{"compound": "ordered W0.5Mo0.5C", "space_group": "Imm2, No. 44", "method": "DFT (r2SCAN)", "volume [Å³ per atom]": 10.4}
{"compound": "ferroelectric NaNO2", "system": "(010) biaxial strain, ε = +1%", "method": "DFT (r2SCAN)", "volume [Å³ per atom]": 13.0, "experimental value": "unstrained NaNO2 (Imm2): volume = 13.92 Å³/atom (diffraction)"}
{"compound": "hcp Ag", "method": "PET-MAD-S 1.6 (machine-learned potential)", "volume [Å³ per atom]": 17.5, "experimental value": "volume = 17.81 Å³/atom (diffraction)"}
{"compound": "NbSiC2", "space_group": "P3m1, No. 156", "method": "DFT (r2SCAN)", "remark": "doubtful: the average over energy may be far from the value at the Fermi level itself, and can even change the other way", "D(E) averaged from about 0.2 eV below to about 0.2 eV above EF [states/eV per atom]": 0.321}